rev-vdW-DF2 run on MoWO4Cl4 in Pm finished: volume = 24 Å³/atom
LDA run on zirconium diarsenide in No. 62 finished: calculated band gap = 0.0 eV
PBEsol run on diiron silicide in No. 139, Ga substituting for Si, 1 of 9 replaced finished: lattice constant a = 2.665 Å, lattice constant c = 8.846 Å, mean distance from the doped site to its 8 nearest neighbours = 2.407 Å, change in volume per atom = 0.836 %
PBE run on ordered Hf0.75Ti0.25C in No. 166, neutral interstitial B, 32-site supercell finished: density of states within about 0.4 eV of the Fermi level = 0.180 states/eV per atom
LAK run on zircon-type gadolinium orthovanadate, (110) surface plane, 5.1 Å thick film finished: electron affinity = 4.3 eV
PET-MAD-S 1.6+D3(BJ) (machine-learned potential) run on Zn6S5Se in P3m1, neutral Zn vacancy (site 6 of 6), 36-atom cell, from the pure elements finished: defect formation energy = 4.7 eV
PBE run on CoNiSi4 in No. 166, (11-20) surface plane, 5.7 Å thick film finished: density of states within about 0.2 eV of the Fermi level = 0.583 states/eV per atom
r2SCAN run on ordered Al0.25Ga0.75Sb in No. 215 finished: volume = 29 Å³/atom
PBEsol run on ScHgGaO4 in No. 160, (11-20) surface plane, 8.3 Å thick film finished: ionization energy = 6.1 eV
r2SCAN run on Pt6GeGaSi in P-6 finished: density of states within about 0.4 eV of the Fermi level = 0.344 states/eV per atom
PET-OMat-S (machine-learned potential) run on O3-NaCoO2 in R-3m finished: volume = 10 Å³/atom
HSE06 run on 2H-tungsten(IV) selenide finished: calculated widest gap near the Fermi level = 1.392 eV, calculated gap between filled and empty levels = 1.392 eV; vs experiment: band gap = 1.2 eV (2H)
optB86b-vdW run on ordered Sn0.5Ge0.5Sb2Te4 in No. 2 finished: density of states within about 0.4 eV of the Fermi level = 0.454 states/eV per atom
PBE run on infinite-layer CaCuO2, Ag substituting for Cu, Ag doping level: 12.5% finished: density of states within about 0.4 eV of the Fermi level = 0.180 states/eV per atom
PBEsol run on Au2InSn in No. 31, (100) surface plane, 4.0 Å thick film finished: calculated band gap = 0.0 eV
r2SCAN run on CaLaAlO4 in No. 107, (100) surface plane, 5.6 Å thick film finished: surface energy = 1.6 J/m2
PW91 run on nickel monoarsenide, thin film exposing the (11-20) face, around 7 angstroms thick, outermost nickel swapped out for chromium (remark: doubtful) finished: work function = 4.6 eV
LDA run on CdZn4SSe4 in Cm, Ga substituting for Zn (site 1 of 4), 1 in 12 (remark: doubtful: it includes the strain energy of another functional's geometry) finished: substitution energy = 1.0 eV
PBE run on Se in P3121, neutral O interstitial, 27-atom cell finished: calculated widest gap near the Fermi level = 0.386 eV, calculated gap between filled and empty levels = 0.386 eV; vs experiment: undoped Se (P3121): band gap = 1.8 eV (0 K)
r2SCAN run on barium metatitanate in No. 6 finished: calculated widest gap near the Fermi level = 2.206 eV, calculated gap between filled and empty levels = 2.206 eV; vs experiment: BaTiO3 (perovskite, P4mm): band gap = 3.3 eV (approximate)
TPSS run on galena (lead monosulfide) in No. 225, neutral Pb vacancy, 32-site supercell finished: calculated widest gap near the Fermi level = 0.499 eV, calculated gap between filled and empty levels = 0.000 eV; vs experiment: undoped PbS (Fm-3m): band gap = 0.41 eV (direct)
PBE run on theta-aluminum(III) oxide, neutral Al vacancy (6-fold site), supercell of 30 atoms, under aluminum-rich conditions finished: defect formation energy = 12.2 eV
LDA run on tellurium in No. 65 finished: volume = 31 Å³/atom; vs experiment: Te (P3121): volume = 33.94 Å³/atom (diffraction)
PBE run on ordered W0.5Mo0.5Te2 in No. 6, Bi substituting for Te (site 4 of 8), 1 of 16 replaced (remark: doubtful: the k-mesh, or the interpolation on it, may be too coarse) finished: density of states within about 0.4 eV of the Fermi level = 0.350 states/eV per atom